First-principles data

compound  space group  case  method  result  experimental value
Ge3Si3N8  P-6  under biaxial strain of -1.5% in the (0001) plane  DFT-PBE  calculated minimum direct energy gap 3.268 eV  -
barium zinc oxysulfide (BaZnOS)  Cmcm  under biaxial strain of +2.4% in the (100) plane  DFT-PBEsol  a-axis lattice constant 3.866 Å; b-axis length 13.09 Å; lattice parameter c 6.208 Å; crystallographic density Dx 5.303 g cm⁻³; average nearest-neighbor distance 2.290 Å; minimum distance from S to its nearest neighbors 2.306 Å  BaZnOS (Cmcm): a = 3.962, b = 12.854, c = 6.117 Å (240 K, diffraction, on the paper's own axes)